formula	space group	system	functional	remark	result	measured
V2Pt3	I4/mmm	-	r2SCAN meta-GGA	without LO-TO splitting	highest Γ-point phonon frequency 312 cm⁻¹	-
orthorhombic C3 Mo4	Cmmm	-	PET-MAD-S 1.6 (machine-learned potential)	-	V/N 11.1 Å^3/atom	-
cubic Al1 Co1 Cu1 Ti1	F-43m	-	DFT (PBEsol)	-	V/N 12.6 Å^3/atom	-
TaSiAs	P4/nmm	-	optB88-vdW	-	electronic DOS in a window of about ±0.2 eV centered on the Fermi energy 0.270 states/eV per atom	-
tetragonal Cu1 Mn1 Pt8	P4/m	-	MACE-MPA-0 (machine-learned potential)	not the ground state	polycrystalline shear wave velocity 1.893 km s⁻¹; θD from elastic constants 256.6 K	-
monoclinic tellurium dioxide	C2	at a pressure of 6 GPa	PET-OMat-S (machine-learned potential)	-	V/N 13.9 Å^3/atom	TeO2 (P41212) at ambient pressure: volume 14.66 Å³/atom (diffraction)
trigonal Ba2 O9 Sn2 Sr1 Ti1	P-3m1	-	DFT (PBEsol)	-	bulk modulus 163 GPa	-
rock-salt hafnium nitride	-	uniaxial [111] strain of +1.2%	HSE06 hybrid DFT	-	V/N 11.6 Å^3/atom	unstrained HfN (Fm-3m): volume 11.53 Å³/atom (diffraction)
tetragonal Ca1 Cd1 Te4 Zn2	P-4m2	-	r2SCAN meta-GGA	-	hole effective mass (harmonic mean over directions) 0.774 m0	-
tetragonal Sb1 Ta1 Ti2	P4/mmm	-	TM	-	V/N 17.7 Å^3/atom	-
tetragonal Al1 Cu2 Ga1 S4	I-4	-	DFT (PBEsol)	-	lowest q = 0 optical phonon frequency ν_opt (minus sign if imaginary) 82.38 cm⁻¹	-
rhombohedral K1 Se1 Te1 Y1	R3m	-	DFT-LDA	-	computed bandgap 1.29 eV	-
ZrRhPdCu	Pmmm	-	r2SCAN meta-GGA	-	V/N 15.1 Å^3/atom	-
tetragonal Cd5 S1 Te4	I-4	-	SG4	without LO-TO splitting	highest Γ-point phonon frequency 258 cm⁻¹	-
cubic Cs2 F6 K1 Rh1	Fm-3m	-	PET-MAD-S 1.6+D3(BJ) (machine-learned potential)	-	formation energy -2.71 eV atom⁻¹	-
tetragonal Ag3 Pd1 Zr4	P4/mmm	-	HSE06 hybrid DFT	-	electronic DOS in a window of about ±0.2 eV centered on the Fermi energy 0.875 states/eV per atom	-
tetragonal Ge1 Mo2 Si7 W2	I4mm	-	r2SCAN meta-GGA	without LO-TO splitting	highest Γ-point phonon frequency 438 cm⁻¹	-
tetragonal Cu1 Mg4 Pt1	I422	-	r2SCAN meta-GGA	without LO-TO splitting	highest Γ-point phonon frequency 278 cm⁻¹	-
monoclinic Pb1 Rh10 Sn1	C2/m	under uniaxial strain of +2% in the [100] direction, other dimensions fixed	DFT (PBEsol)	-	electronic DOS in a window of about ±0.4 eV centered on the Fermi energy 1.277 states/eV per atom; strain-induced change in total energy 6.335 meV atom⁻¹; uniaxial stress (tension positive) 6.550 GPa	-
Mg3Rh2Cu	Cmmm	-	PET-OMat-S (machine-learned potential)	-	lowest q = 0 optical phonon frequency ν_opt (minus sign if imaginary) 80.61 cm⁻¹	-
rhombohedral Be2 S5 Zn3	R3m	-	TM	-	computed minimum direct band gap 2.936 eV	-
hexagonal In1 O2 Se1 Zr4	P-6m2	-	DFT (PBEsol)	without LO-TO splitting	highest Γ-point phonon frequency 419 cm⁻¹	-
tetragonal Ga1 I4 Na3	I4/mmm	-	DFT (PBEsol)	-	average high-frequency dielectric constant 4.841; directionally averaged long-wavelength refractive index 2.200; birefringence (ne − no) -0.173	-
tetragonal Ge5 Si1	I-4m2	-	DFT-LDA	-	computed bandgap 0.25 eV	-
rhombohedral La2 N1 Sn1	R-3m	-	SevenNet-l3i5 (machine-learned potential)	-	Voigt–Reuss–Hill shear modulus 28.65 GPa; Young's modulus (Voigt–Reuss–Hill average) 76.63 GPa; elastic tensor component C11 100.6 GPa; elastic tensor component C12 57.54 GPa; elastic tensor component C13 65.27 GPa; elastic tensor component C33 144.3 GPa	-
trigonal Br6 Cs1 Ge1 Sc1	P312	-	HSE06 hybrid DFT	-	computed bandgap 3.88 eV	-
tetragonal Hf1 Sb1 Zn1	P4/nmm	-	r2SCAN meta-GGA	-	electronic DOS in a window of about ±0.2 eV centered on the Fermi energy 0.370 states/eV per atom	-
tetragonal Na2 Ra1 Se4 Sn1	I-42m	-	r2SCAN+D3(BJ)	-	V/N 30.3 Å^3/atom	-
monoclinic Pb3 Se1 Te5 Zn3	Cm	-	TASK	-	computed bandgap 1.17 eV	-
trigonal F6 Li1 Sr1 Zn1	P312	+1.5% (0001) biaxial strain	WC	without LO-TO splitting	highest Γ-point phonon frequency 440 cm⁻¹	-
rhombohedral Al1 Ga3 Mg2 O8	R-3m	-	DFT (PBEsol)	-	lowest q = 0 optical phonon frequency ν_opt (minus sign if imaginary) 133.1 cm⁻¹; average high-frequency dielectric constant 3.585; directionally averaged long-wavelength refractive index 1.893; birefringence (ne − no) -0.029	-
rhombohedral Ge1 Sc2 Te4	R3m	-	HSE06 hybrid DFT	-	computed bandgap 0.00 eV	-